Simulation summary

Crystal	Space group	System	experiment	Theory	Remark	Result
HfVSe₄	P4/mmm, No. 123	-	-	r2SCAN+rVV10	doubtful	DOS within ~0.2 eV of EF 0.199 states/eV per atom; spin polarization near EF -5.28 %
hexagonal tantalum disilicide	-	+3% uniaxial deformation along [1-100], cell otherwise fixed	-	r2SCAN meta-GGA	-	DOS within ~0.2 eV of EF 0.323 states/eV per atom; elastic strain energy 14.42 meV atom⁻¹; axial stress under uniaxial loading (tensile positive) 10.21 GPa
CoPdSi₂	P2₁, No. 4	-2.4% [100] uniaxial strain	-	PW91	-	DOS within ~0.2 eV of EF 0.420 states/eV per atom
PtSeTe	P3m1, No. 156	pressure: 1 GPa	-	DFT (PBE)	-	DOS within ~0.2 eV of EF 0.334 states/eV per atom; Fermi velocity averaged over the Fermi surface 5.266 10⁵ m/s
WHfS4	P-6m2	-	-	PBE+D3(BJ)	doubtful	DOS within ~0.2 eV of EF 0.152 states/eV per atom
Zr2NTe	P4/mmm	-	-	DFT (PBE)	-	DOS within ~0.2 eV of EF 0.759 states/eV per atom; Fermi velocity averaged over the Fermi surface 5.850 10⁵ m/s
BaNbO2S	P4/mmm	-	-	DFT-LDA	-	DOS within ~0.2 eV of EF 0.263 states/eV per atom; Hill-averaged shear modulus GH 73.33 GPa; VRH Young's modulus 188.6 GPa; elastic stiffness constant C11 298.1 GPa; elastic stiffness constant C12 153.3 GPa; elastic stiffness constant C13 47.92 GPa
VNiSi	F-43m, No. 216	-	-	DFT (PBE)	-	DOS within ~0.2 eV of EF 1.300 states/eV per atom; Fermi velocity averaged over the Fermi surface 1.439 10⁵ m/s; spin polarization near EF 80.12 %; max. atomic spin moment ms 0.746 μ_B
columbium	-	pressure: 12 GPa	Nb (Im-3m) at ambient pressure: plasma energy = 7.21 eV (from infrared Drude fit, optical), product of resistivity and mean free path = 3.7 10⁻¹⁶ Ω m² (the empirical constant of Goodman and Kuhn)	PW91	-	DOS within ~0.2 eV of EF 1.411 states/eV per atom; Fermi velocity averaged over the Fermi surface 5.949 10⁵ m/s; ħω_p (directional average) 9.969 eV; direction-averaged resistivity scaling figure of merit (ρ0λ) 3.643 10⁻¹⁶ Ω m²
WTaCSi	R3m, No. 160	-	-	DFT (PBEsol)	-	DOS within ~0.2 eV of EF 0.710 states/eV per atom; Fermi velocity averaged over the Fermi surface 4.281 10⁵ m/s
PtPdGeSi	P2₁/m, No. 11	-	-	optB88-vdW	-	DOS within ~0.2 eV of EF 0.281 states/eV per atom
SnSi2	Imma	-	-	DFT (PBE)	-	DOS within ~0.2 eV of EF 0.126 states/eV per atom
AuMn₂NiO₄	Pmmm, No. 47	-	-	LDA (VWN)	-	DOS within ~0.2 eV of EF 0.499 states/eV per atom; spin polarization near EF 17.08 %; max. atomic spin moment ms 3.994 μ_B
MnCoB₂	P2₁/m, No. 11	-	-	DFT (PBEsol)	not the ground state; doubtful	DOS within ~0.2 eV of EF 1.004 states/eV per atom; max. atomic spin moment ms 0.906 μ_B; spin polarization near EF -31.17 %
Zr₂Ti₂NbN₅	Immm, No. 71	+3% (100) biaxial strain, out-of-plane dimension fixed	-	r2SCAN meta-GGA	-	DOS within ~0.2 eV of EF 0.413 states/eV per atom; elastic strain energy 36.85 meV atom⁻¹; average of the two in-plane principal stresses (tension taken as positive) 17.35 GPa
PbSnO₂Se	I4mm, No. 107	-	-	DFT (PBEsol)	-	DOS within ~0.2 eV of EF 0.412 states/eV per atom